Computed values

Nb2TiWO8 (Cm), +1.5% uniaxial strain along [001] by SevenNet-0 (machine-learned potential) -> V/N 14 A^3/atom
Na4Li3Mn5O12 (C2/m, no. 12) by PBE+U -> V/N 10 A^3/atom
Ni2AuSn (Fm-3m, no. 225) by DFT (PBE) -> V/N 15 A^3/atom
MgSnO2 (P-6m2, no. 187) by MACE-MPA-0 (machine-learned potential) -> V/N 15 A^3/atom
Ta4VN5 (P-6m2, no. 187), +0.8% biaxial strain in the (0001) plane by SCAN -> V/N 10 A^3/atom
Ag5NiSn2 (Pmm2), +2% uniaxial strain along [100] by PET-OMat-S (machine-learned potential) -> V/N 18 A^3/atom
Ni2ZnGe (Fm-3m, no. 225), at 1.5 GPa by DFT (r2SCAN) -> V/N 12 A^3/atom
MgNd2Ni2 (P4/mbm, no. 127) by DFT (PBE) -> V/N 22 A^3/atom
Fe2NiNO (I4mm, no. 107), -1.6% biaxial strain in the (100) plane by DFT (PBE) -> V/N 10 A^3/atom
Co4N (Pm-3m), +1.6% uniaxial strain along [111] by SevenNet-l3i5 (machine-learned potential) -> V/N 10 A^3/atom
HfMoO5 (C2, no. 5) by PET-MAD-S 1.6 (machine-learned potential) -> V/N 12 A^3/atom
GeSi5 (P3m1), at 2 GPa by DFT (PBE) -> V/N 20 A^3/atom
Mg3Zn5O8 (P3m1, no. 156), +3% uniaxial strain along [1-100] by DFT (PBEsol) -> V/N 12 A^3/atom
MoV3Se8 (C2/m, no. 12) by DFT (LDA) -> V/N 18 A^3/atom
SrPbHfTiO6 (I-4, no. 82), +1% biaxial strain in the (100) plane by MACE-MPA-0 (machine-learned potential) -> V/N 13 A^3/atom
LiAuB2C2 (Imm2) by PET-OMAD-S (machine-learned potential) -> V/N 10 A^3/atom
InGaPSb (P3m1, no. 156), at 1.5 GPa by PET-OMAD-S+D3(BJ) (machine-learned potential) -> V/N 25 A^3/atom
Tl2SiF6 (Fm-3m, no. 225), -1% biaxial strain in the (111) plane by rev-vdW-DF2 -> V/N 17 A^3/atom
VSSe (P-6m2, no. 187) by PBE+D3(BJ) -> V/N 18 A^3/atom
InAl3O6 (R3, no. 146), +1.5% biaxial strain in the (11-20) plane by SevenNet-0+D3(BJ) (machine-learned potential) -> V/N 10 A^3/atom
RuNiAl2 (P4mm), +0.5% uniaxial strain along [001] by TPSS -> V/N 13 A^3/atom
Sr2NbTiO6 (P4/mmm, no. 123) by DFT (PBE) -> V/N 13 A^3/atom
Ta4N5 (I4/m), -2% biaxial strain in the (110) plane by DFT (PBEsol) -> V/N 11 A^3/atom
TaSiC2 (P63mc), +3% uniaxial strain along [1-100] by DFT (PBE) -> V/N 13 A^3/atom
MoMnO4 (Cmmm, no. 65), at 5 GPa by DFT (PBEsol) -> V/N 10 A^3/atom [experiment: MoMnO4 (C2/m) at ambient pressure: volume = 14.23 Å³/atom (diffraction)]
PtGe (F-43m) by DFT (PBE) -> V/N 22 A^3/atom [experiment: PtGe (Pnma): volume = 16.08 Å³/atom (diffraction)]
Pb3STe2 (P-3m1, no. 164) by DFT (r2SCAN) -> V/N 32 A^3/atom
Hf3TiN4 (Pm-3m, no. 221), +2.4% uniaxial strain along [111] by DFT (PBEsol) -> V/N 11 A^3/atom
GeBi4Te7 (P-3m1, no. 164), -0.5% uniaxial strain along [0001] by GFN1-xTB (tight binding) -> V/N 29 A^3/atom
HfZr2TiO8 (Amm2, no. 38), at 16 GPa by DFT (PBE) -> V/N 10 A^3/atom
InGaS2 (P-6m2), +3% uniaxial strain along [0001] by PBE+D3 -> V/N 25 A^3/atom
CoPdNi2Si8 (Cm), +1.6% biaxial strain in the (010) plane by DFT (r2SCAN) -> V/N 14 A^3/atom